First-principles data

* S8O [Pca21], (101) surface: r2SCAN+rVV10 surface energy per unit area 0.17 J m⁻²
* In4Sb2Se9 [P21/m], (101) surface plane: HSE06, as a correction to r2SCAN+rVV10 ionization energy (HSE06) 5.40 eV, EA (HSE06, most stable surface) 3.80 eV
* Sr2SnSe4 [Ama2]: HSE06 hybrid DFT calculated smallest direct gap 2.90 eV
* RbTlZrSe3 [P21/m]: r2SCAN+rVV10 net magnetic moment μ 0.00 μB/atom
* Ga24Al7BN32 [P1]: r2SCANh calculated electronic band gap E_g with SOC included 3.70 eV, mass per unit volume 5.53 g cm⁻³, energy relative to competing phases 36 meV/atom
* Sc3Al5O12 [Ia-3d]: r2SCAN meta-GGA self-trapped hole level depth 2.47 eV, hole self-trapping energy 0.811 eV
* Nd2Mo4O15 [P-1]: HSE06 hybrid DFT volume 15.9 Å³/atom [lab value: volume 15.67 Å³/atom (diffraction)]
* CaPd2Cu3 [P6/mmm], (11-21) surface plane: r2SCAN meta-GGA vacuum work function 4.04 eV
* Ge3Te4 [R-3m]: r2SCAN+D4 volume 27.4 Å³/atom
* ZrNb2Tc [Immm], (010) surface plane: r2SCAN meta-GGA vacuum work function 4.38 eV
* Zr6ZnIn5 [Cmmm], (001) surface: r2SCAN meta-GGA surface energy per unit area 1.85 J m⁻²
* KGaTe2 [I4/mcm]: r2SCAN+rVV10 net magnetic moment μ 0.00 μB/atom
* TiSi2O6 [C2/c], substitutional In on the Ti site: r2SCAN, against HSE06's band edges defect acceptor level above the valence band edge 1.80 eV, trap depth of the deepest defect level, relative to the nearest band edge 1.80 eV
* Ag2HgGeTe3S [P1]: a search for surface states (r2SCAN+rVV10) (remark: may differ on a face or cut of like energy; a learned potential puts a cut that couldn't be used 0.08 J/m² lower) calculated total extent of surface states into the band gap 0.37 eV, calculated extension of filled surface states into the gap from the valence band edge 0.37 eV, calculated band gap narrowing due to unoccupied surface states 0.00 eV
* Nb5Si2As [I4/mcm]: r2SCAN meta-GGA formation enthalpy -0.71 eV atom⁻¹
* WZ indium phosphide: HSE06+D3, of the electrons alone, at long wavelengths refractive index n 2.938, birefringence 0.043 [lab value: InP (F-43m): refractive index 3.45 (at the band-gap energy)]
* Mg2CdZnS4 [I-42m]: r2SCAN+U, scaled to measurement photoluminescence (PL) emission energy of divalent manganese from r2SCAN with a Hubbard U correction 2.22 eV
* molybdenum(III) oxide (Mo2O3) [P4/mbm], (110) surface plane: r2SCAN meta-GGA vacuum work function 5.63 eV
* Y2PtS [Cmcm], (010) surface plane: r2SCAN meta-GGA vacuum work function 2.58 eV
* VFeCoSi [F-43m]: r2SCAN meta-GGA maximum local magnetic moment 1.27 Bohr magnetons, magnetic polarization J 0.52 T, modulus of the electron spin polarization P(E_F) 89 %, lowest energy among non-FM spin configurations, referenced to FM 64 meV per magnetic atom [lab value: VFeCoSi (alloy, Fm-3m): saturation moment per atom 0.525 μB (film, 10 K, saturation magnetisation)]
* SrMg2O3 [Immm]: DD-r2SCANH with spin-orbit coupling smallest vertical gap relative to the band gap E_g, both from DD-r2SCANH 0.00 eV
* NiAs-type IrSb, (11-20) surface plane: DFT (PBEsol) surface energy per unit area 1.27 J m⁻²
* calcium ferrite-type CaAl2O4: a learned potential, on slabs that it relaxed and DFT didn't area-weighted surface energy of the Wulff shape (MLIP-relaxed slabs, no DFT relaxation) 1.70 J m⁻², area fraction of the dominant facet family in the Wulff shape (MLIP-relaxed slabs, no DFT relaxation) 40 %, flatness of the equilibrium crystal shape from slabs relaxed with a machine-learning potential rather than DFT 1.17, elongation of the Wulff construction from slabs optimized with a machine learning interatomic potential but not with DFT 1.037, sphericity of the equilibrium crystal shape from slabs relaxed with a machine-learning potential rather than DFT 0.95
* 2H-AgInO2 [P63/mmc]: r2SCAN+rVV10 shear modulus of elasticity 30 GPa, Young modulus 85 GPa
* PtIn [C2/m], (11-1) surface: r2SCAN meta-GGA surface energy per unit area 1.07 J m⁻²
* TiNb2Mo [Immm]: r2SCAN meta-GGA mass per unit volume 8.02 g cm⁻³, energy relative to competing phases 16 meV/atom, atomization energy per atom 5.85 eV atom⁻¹, density of states at the Fermi energy 1.09 per eV per atom
* Bi2OF4 [C2/c]: r2SCAN meta-GGA elongation of the Wulff shape 1.329, flatness of the Wulff polyhedron 1.17, fractional area of the dominant set of symmetry-equivalent faces on the Wulff polyhedron 31 %, weighted surface energy γ̄ (Wulff shape) 0.36 J m⁻², formation energy of a 5 nm nanoparticle -2.298 eV atom⁻¹, sphericity Ψ of the equilibrium particle shape 0.89
* La4Au4O11(OH) [P1]: r2SCAN meta-GGA formation enthalpy -1.98 eV atom⁻¹
* Ta2S [Pbcm], (001) surface: DFT-LDA vacuum work function 4.76 eV
* full-Heusler Co2ZrSn, (210) surface plane: r2SCAN meta-GGA vacuum work function 3.88 eV
* Fe2Al3Si [P4mm], (110) surface plane: r2SCAN meta-GGA surface energy per unit area 1.58 J m⁻²
* Cs2Rb4O [I4/mmm], (105) surface: r2SCAN meta-GGA vacuum work function 1.93 eV